LaPdGe2Si (space group I4mm) | HSE06 hybrid DFT (remark: without LO-TO splitting) | highest zone-center phonon: 332 cm-1
Cs2AlH5 (space group P4/mmm, tetragonal) | PET-OMAD-S (machine-learned potential) (remark: without LO-TO splitting) | highest zone-center phonon: 1469 cm-1
KAuTe (space group F-43m, cubic) | DFT (PBEsol) (remark: without LO-TO splitting) | highest zone-center phonon: 170 cm-1
MgCd2Zn3S6 (space group P3m1, trigonal) | r2SCAN meta-GGA (remark: without LO-TO splitting) | highest zone-center phonon: 392 cm-1
Pt4Ni6LiAu (space group I4/mmm, tetragonal) | DFT (PBEsol) (remark: without LO-TO splitting) | highest zone-center phonon: 405 cm-1
GaAl2Bi3 (space group Imm2) | optB88-vdW (remark: without LO-TO splitting) | highest zone-center phonon: 268 cm-1
ZnIn2Se4 (space group R3m), on the lattice of ZnIn2S4 | r2SCAN+D3(BJ) (remark: without LO-TO splitting) | highest zone-center phonon: 280 cm-1
L12 TiPd3 | MACE-MPA-0 (machine-learned potential) (remark: without LO-TO splitting) | highest zone-center phonon: 215 cm-1
Sc3Ru2Au (space group P4/mmm, tetragonal) | DFT (PBEsol) (remark: without LO-TO splitting) | highest zone-center phonon: 321 cm-1
Tl2SnTe (space group I-42d, tetragonal) | r2SCAN meta-GGA (remark: without LO-TO splitting) | highest zone-center phonon: 160 cm-1
KInSTe (space group Cc), on the lattice of AgInSTe | HSE06 hybrid DFT (remark: without LO-TO splitting) | highest zone-center phonon: 359 cm-1
TaWSe3Te (space group P3m1), +1.5% biaxial strain in the (0001) plane | r2SCAN+rVV10 (remark: without LO-TO splitting) | highest zone-center phonon: 287 cm-1
ZrTiSnS6 (space group P3m1, trigonal), uniaxial strain ε = -1% along [11-20] | HSE06+D3(BJ) (remark: without LO-TO splitting) | highest zone-center phonon: 396 cm-1
Hf2SnSSe5 (space group Cm), +2% uniaxial strain along [010] | r2SCAN+D3(BJ) (remark: without LO-TO splitting) | highest zone-center phonon: 290 cm-1
CsAgH2I4 (space group I422, tetragonal), constrained to the CsKH2I4 lattice | DFT (PBEsol) (remark: without LO-TO splitting) | highest zone-center phonon: 757 cm-1
IrIn6 (space group P4/mmm), -1% biaxial strain in the (001) plane | r2SCAN meta-GGA (remark: without LO-TO splitting) | highest zone-center phonon: 161 cm-1
Ba4Pd4Te3Se (space group Imm2, orthorhombic), under biaxial strain of +3% in the (010) plane, other dimensions fixed | PET-OMat-S (machine-learned potential) (remark: without LO-TO splitting) | highest zone-center phonon: 123 cm-1
In5N2PAs2 (space group Cm, monoclinic) | PET-OMat-S (machine-learned potential) (remark: without LO-TO splitting) | highest zone-center phonon: 471 cm-1
BaBiSe3 (space group Imma, orthorhombic) | DFT (PBEsol) (remark: without LO-TO splitting) | highest zone-center phonon: 184 cm-1
Mg3Sc4Ru (space group P4/mmm) | HSE06 hybrid DFT (remark: without LO-TO splitting) | highest zone-center phonon: 309 cm-1
TiNiGa (space group P-62m), -0.5% biaxial strain in the (10-10) plane | DFT (PBEsol) (remark: without LO-TO splitting) | highest zone-center phonon: 277 cm-1
VMoNbC3 (space group Imm2, orthorhombic) | PET-OMat-S (machine-learned potential) (remark: without LO-TO splitting) | highest zone-center phonon: 628 cm-1
double perovskite Sr2AlTaO6 | DFT (PBEsol) (remark: without LO-TO splitting) | highest zone-center phonon: 863 cm-1
LaYMo2N6 (space group Pm, monoclinic), uniaxial strain ε = +1.2% along [001] | r2SCAN meta-GGA (remark: without LO-TO splitting) | highest zone-center phonon: 943 cm-1
CaRhAl4Si2 (space group P4/mmm, tetragonal) | PET-OMat-S (machine-learned potential) (remark: without LO-TO splitting) | highest zone-center phonon: 414 cm-1
YTeH (space group C2/m, monoclinic) | r2SCAN+rVV10 (remark: without LO-TO splitting) | highest zone-center phonon: 4369 cm-1
Sc2SnP (space group R-3m) | HSE06 hybrid DFT (remark: without LO-TO splitting) | highest zone-center phonon: 368 cm-1
K2Sn2Se5S (space group P1, triclinic) | r2SCAN meta-GGA (remark: without LO-TO splitting) | highest zone-center phonon: 347 cm-1
Mg3YAu4 (space group P4/mmm, tetragonal) | DFT (PBEsol) (remark: without LO-TO splitting) | highest zone-center phonon: 257 cm-1
CaBiS2Br (space group C2/m, monoclinic), (010) in-plane biaxial strain of +2% | DFT (PBEsol) (remark: without LO-TO splitting) | highest zone-center phonon: 290 cm-1
h-BN, uniaxial strain ε = +1.5% along [1-100] | rVV10 (remark: without LO-TO splitting) | highest zone-center phonon: 1304 cm-1 [experiment: unstrained BN (hexagonal, P63/mmc): highest zone-centre phonon = 1370 cm⁻¹ (Lorentz oscillator parameters from literature infrared data)]
ScGa2AlN4 (space group I-4, tetragonal) | DFT (PBEsol) (remark: without LO-TO splitting) | highest zone-center phonon: 661 cm-1